Mg3WO6 (space group R-3) by HSE06 hybrid DFT -> magnetization M 0.00 Bohr magnetons per atom
Ga₅AgSe₈ (space group P4̄2m), (001) slab by r2SCAN meta-GGA -> ionization potential (IP) 5.17 eV
BiS₂ (space group C2/m) by r²SCAN+rVV10 -> phonon thermal conductivity κ_ph in the direction where it is highest, from the Boltzmann equation with r2SCAN at 300 K 2.47 W/mK
CrPb₂O₅ (space group C2/m) by r2SCAN meta-GGA -> E_f -1.67 eV atom⁻¹; vs experiment: formation enthalpy = -1172 kJ/mol (298.15 K, acid solution calorimetry)
In₂CuSm (space group Cmcm), (132) slab by r2SCAN meta-GGA -> surface energy σ 0.91 J m-2
Sr₄Ba₃O₇ (space group Immm), (107) slab by r2SCAN meta-GGA -> ionization potential (IP) 3.28 eV
Cu2CdSiS4 (space group I-42m) by r²SCANh -> static ε_r 8.9
Ni₂MgGd₂ (space group P4/mbm) by r2SCAN meta-GGA -> magnetization M 0.00 Bohr magnetons per atom
beta-AlNaO₂, temperature: 300, mass of: Na, mass: 6.9 by Boltzmann equation in r²SCAN, with Na's mass set to 6.9 -> relative coherence contribution to the lattice thermal conductivity at 300 K (BTE, r2SCAN, one element's mass changed) 4.00 %, four-phonon contribution to the total scattering rate of heat-carrying phonons at 300 K with one element's mass modified (BTE, r2SCAN) 7.0 %, κ-weighted median phonon MFP at 300 K with mass substitution on one element (Boltzmann transport, r2SCAN meta-GGA) 46.2 nm, lattice thermal conductivity along the a axis at 300 K from the Boltzmann transport equation in r2SCAN with the atomic mass of one element changed 11.59 W/mK, b-direction κ_ph at 300 K from the Peierls–Boltzmann equation at the r²SCAN level, with one element assigned a different atomic mass 14.70 W/mK, c-axis lattice thermal conductivity at 300 K from the Boltzmann transport equation in r2SCAN with the atomic mass of one element altered 13.09 W/mK
Ga₄Y (space group Imma) by r2SCAN meta-GGA -> calculated density 6.54 g/cm^3, E_compound − E_competing phases 41 meV per atom, cohesive energy 3.53 eV atom⁻¹, density of states at the Fermi energy 0.34 per eV per atom
ZnCu₂SiSe₂S₂ (space group C2) by a photodiode's simulation (drift-diffusion, with HSE06's gap and AMSET on r²SCAN's bands) -> photodetector bandwidth 27.62 GHz, bandwidth-efficiency product 21.436 GHz, J_sat 5952.4 A/cm², QE (λ = 470 nm) 78 %
SnHf₃O₈ (space group P1) by r²SCAN, quasi-harmonic to first order -> r2SCAN-calculated average linear thermal expansivity at T = 300 K 5.3 10⁻⁶/K, mean linear CTE (300–1000 K, r2SCAN) 6.5 10⁻⁶/K, mode-averaged Grüneisen parameter at 300 K calculated with the r²SCAN functional 1.25, (∂P/∂T)_V at 300 K (r2SCAN) 3.34 MPa/K, linear thermal expansion coefficient along the a axis at 300 K (r2SCAN) 3.9 10⁻⁶/K, α_b (300 K, r2SCAN) -0.5 10⁻⁶/K; vs experiment: SnHf3O8 (alloy, Pbcn): linear thermal expansion coefficient = 4 10⁻⁶/K (303 to 1073 K, approximate mean over 30 to 800 degC)
Ta₂Nd₂O₇Cl₂ (space group C2/m) by r2SCAN meta-GGA -> shear modulus G 64 GPa, E-modulus 166 GPa
TiZr₃Sr₄O₁₂ (space group P1̄) by r²SCAN+rVV10 -> shear modulus G 91 GPa, E-modulus 231 GPa
La4SiO2 (space group Cmcm), (010) surface by r2SCAN meta-GGA -> surface energy σ 0.60 J m-2
AuCuS (space group Cmme), (001) slab by r2SCAN meta-GGA -> surface energy σ 0.35 J m-2
Ni₇MnAs₂ (space group I4/mmm) by r2SCAN meta-GGA -> highest magnetic moment on any atom 3.67 μB, J_s 0.00 T, spin polarization ratio at the Fermi energy (absolute value) 0.00 %, energy by which FM order is favored over the best competing order -8 meV per magnetic atom
Co₂Fe₇Lu₃ (space group R3̄m), (101̄1) slab by r2SCAN meta-GGA -> E_vac − E_F 3.28 eV
SnGaCuSe₄ (space group I4̄) by r2SCAN meta-GGA -> magnetization M 0.00 Bohr magnetons per atom
V₂Er₂O₇ (space group Fd3̄m) by r2SCAN meta-GGA (remark: 4f moments left out) -> magnetization M 0.18 Bohr magnetons per atom
Na3Bi2(BO3)3 (space group P21/c) by r²SCANh -> electronic part of the relative permittivity (ε_el) 3.28, lowest optical phonon frequency at Γ 40 1/cm, ω_max(Γ) with LO–TO splitting 1403 1/cm
orthorhombic NiYO₃ perovskite, gap: own, wavelength: 365, period: 100, width: 30, height: 150 by Meep, on r²SCAN -> wire-grid PER at 365 nm 8.4 dB, wire-grid polarizer transmittance at 365 nm 68 %
double perovskite TaInBa₂O₆, temperature: 300 by Boltzmann equation in the hybrid HSE06 -> mean phonon thermal conductivity at 300 K from Boltzmann transport with the HSE06 hybrid functional 5.56 W/mK, lattice contribution to the thermal conductivity at 300 K, minimized over direction (Boltzmann equation, HSE06 hybrid functional) 5.56 W/mK, ratio of largest to smallest principal lattice thermal conductivity at 300 K from the phonon Boltzmann equation at the HSE06 level 1.00, HSE06 mean relative line width of the phonon modes at 300 K from the Peierls-Boltzmann equation 2.32 %, κ_C/(κ_P + κ_C) at 300 K (phonon BTE, HSE06) 6.91 %
BaSb₂B₂O₇ (space group R32) by r2SCAN meta-GGA -> E_f -2.27 eV atom⁻¹